Computed values

We ran r2SCAN+D4 on NaSrZnBi (Imm2) and found that its cell volume per atom is 29 Å³ per atom.
We ran r2SCAN on RbLi2InBr4Cl2 (P-1) and found that its cell volume per atom is 31 Å³ per atom.
We ran PBEsol+D3 on InGaP2 (Cmmm) (at 3 GPa) and found that its cell volume per atom is 23 Å³ per atom.
When KRb3Zn2Se4 (Cm) is calculated with r2SCAN, the cell volume per atom is 32 Å³ per atom.
When TaVAl (Imma) is calculated with LAK, the cell volume per atom is 16 Å³ per atom.
In experiments on unstrained La4Ti3O12 (R-3), the volume is 12.33 Å³/atom (diffraction). We ran r2SCAN on La4Ti3O12 (R-3) (-1.2% biaxial strain in the (11-20) plane) and found that its cell volume per atom is 12 Å³ per atom.
When Hg3SSe2 (P3m1) (-0.8% uniaxial strain along [11-20]) is calculated with r2SCAN, the cell volume per atom is 28 Å³ per atom.
We ran r2SCAN+D3(BJ) on InSbTe3 (Cm) and found that its cell volume per atom is 32 Å³ per atom.